Calculated properties

| Crystal | Space group | System | Functional | Remark | Result | experimental value |
|---|---|---|---|---|---|---|
| Pb4 S1 Se1 Te2 | Fmmm, #69 | - | LDA | doubtful: the gap is so narrow that the bands may be crossed or inverted | calculated energy band gap 0.06 eV | - |
| N2 Nb1 V1 | P-6, #174 | - | PET-OMat-S (machine-learned potential) | - | volume 9.9 A^3/atom | - |
| As1 Bi3 | Cm, #8 | - | HSE03 | - | calculated energy band gap 0.00 eV | - |
| Cd2 Pb3 Se5 | C2/m, #12 | +2% biaxial strain in the (001) plane, other dimensions held | PBEsol | - | calculated energy band gap 0.35 eV | - |
| C4 Ge1 Si4 Sn1 | Imm2, #44 | -1% biaxial strain in the (001) plane | GFN1-xTB (tight binding) | - | volume 13.1 A^3/atom | - |
| HfPtS2Te2 | - | sheet | PBE | doubtful | ionization potential (IP) 4.52 eV | - |
| lanthanum yttriate (LaYO3) | P3m1, #156 | at 2.5 GPa | PBEsol | - | lowest Γ-point phonon frequency excluding acoustic modes (imaginary reported as negative) 123.5 cm^-1; orientationally averaged electronic relative permittivity εr,∞ 4.737 | - |
| germanium(IV) oxide (GeO2) | Pa-3, #205 | at 3 GPa | PET-OMat-S (machine-learned potential) | - | volume 8.9 A^3/atom | GeO2 (P42/mnm) at ambient pressure: volume = 9.22 Å³/atom (diffraction) |
| C1 Hg1 O1 Sn1 | R3m, #160 | +3.6% shear strain between [1-100] and [0001] | PBE | doubtful | longest center-to-vertex distance in the Hg coordination polyhedron 2.525 Å | - |
| Al1 As5 Ga4 | I-4, #82 | - | GFN1-xTB (tight binding) | - | Debye temperature ΘD from the average sound velocity 279.4 K | - |
| Hf1 Nb3 S8 | Cmmm, #65 | - | MACE-MPA-0 (machine-learned potential) | - | lowest Γ-point phonon frequency excluding acoustic modes (imaginary reported as negative) 60.29 cm^-1 | - |
| Co1 Mo2 | Fm-3m, #225 | - | r2SCAN | not the ground state | near-Fermi-level density of states (DOS, window half-width ≈ 0.2 eV) 0.967 states/eV per atom; average vF 4.229 10⁵ m/s; spin polarisation near the Fermi level -13.15 % | - |
| zirconium orthogermanate (ZrGeO4) | I-4m2, #119 | - | PET-OMAD-S (machine-learned potential) | without LO-TO splitting | highest optical phonon frequency at Γ 711 cm^-1 | ZrGeO4 (I41/a): highest zone-centre phonon = 802 cm⁻¹ (powder, Raman spectroscopy) |
| Cd1 Mg2 S4 Zn1 | P4mm, #99 | - | PBEsol | without LO-TO splitting | highest optical phonon frequency at Γ 319 cm^-1 | - |
| Li2In2SSe3 | C2 | - | LDA | - | volume 24.0 A^3/atom | - |
| Hf1 O8 Zr3 | Amm2, #38 | +1% biaxial strain in the (010) plane | rSCAN | - | average electron effective mass 0.90 mₑ | - |
| PdTe2 | Pa-3 | - | HSE03 | doubtful: the step to a band edge, which was taken from another method's bands, may not hold here | calculated energy band gap 0.00 eV | PdTe2 (P-3m1): band gap = 0 eV (a metal, no gap) |
| Cd1 Mg2 O4 Zn1 | Pm, #6 | +1.6% biaxial strain in the (001) plane, other dimensions held | PBEsol | - | calculated energy band gap 1.12 eV | - |
| Ba2NbZrO6 | P4/mmm | - | SCAN | doubtful: it includes the strain energy of another functional's geometry | formation enthalpy -3.34 eV/atom | - |
| As1 Cr1 Pt1 | P-62m, #189 | - | AM05 | - | total magnetic moment per atom 1.05 μB/atom | - |
| Se4 Sn1 W1 | P3m1, #156 | on the lattice of WSnS4 | rVV10 | - | near-Fermi-level density of states (DOS, window half-width ≈ 0.2 eV) 0.265 states/eV per atom | - |
| CuPt-type InGaAs2 | - | +1% biaxial strain in the (0001) plane | PBEsol | - | unit-cell parameter a 4.198 Å; cell parameter along the c axis 20.31 Å; volumetric mass density 5.375 g/cc; mean nearest-neighbor separation 2.508 Å; shortest center-to-vertex distance in the Ga coordination polyhedron 2.449 Å; longest center-to-vertex distance in the Ga coordination polyhedron 2.534 Å | - |
| LaPd5 | P6/mmm | on the lattice of LaCo5 | rev-vdW-DF2 | - | near-Fermi-level density of states (DOS, window half-width ≈ 0.2 eV) 0.586 states/eV per atom | - |
| Al4 Ga1 P5 | Cm, #8 | - | r2SCAN | - | harmonic average of the effective mass of holes over crystal directions 0.339 mₑ | - |